Sn₂Ge₂SeTe₃ (Pm) (-1.6% [010] uniaxial strain) was studied in r²SCAN0, where its computed smallest direct gap equals 1.826 eV.

antiperovskite Sr₃SnO (Pm3̄m) was studied in HSE06 hybrid DFT, where its computed smallest direct gap equals 0.224 eV.

Within rev-vdW-DF2, ICl₃ (P1̄) (at a pressure of 1.5 GPa) is found to have a computed smallest direct gap of 1.319 eV.

Within HSE06 hybrid DFT, MgIn₂Se₂Te₂ (C2) ((001) biaxial strain, ε = -3.6%) is found to have a computed smallest direct gap of 1.721 eV, a reciprocal of the direction-averaged inverse hole effective mass of 0.278 mₑ, a strain energy per atom of 16.98 meV atom⁻¹ and an average in-plane normal stress (+ tensile, − compressive) of -2.383 GPa.

C₅H₇Br₂N₅ (Pnma) was studied in HSE06+D3, where its computed smallest direct gap equals 3.591 eV.

Within HSE06 hybrid DFT, GeSi₄C₅ (P3m1) is found to have a computed smallest direct gap of 4.012 eV.

Within r²SCANh, Zn₅S₃Se₂ (R3m) (-0.75% [0001] uniaxial strain) is found to have a computed smallest direct gap of 2.698 eV.

Experimentally, InSe (P63/mmc) has a band gap of 1.34 eV (single crystal, 17 K, optical absorption edge). β-InSe was studied in LDA (VWN), where its computed smallest direct gap equals 0.216 eV.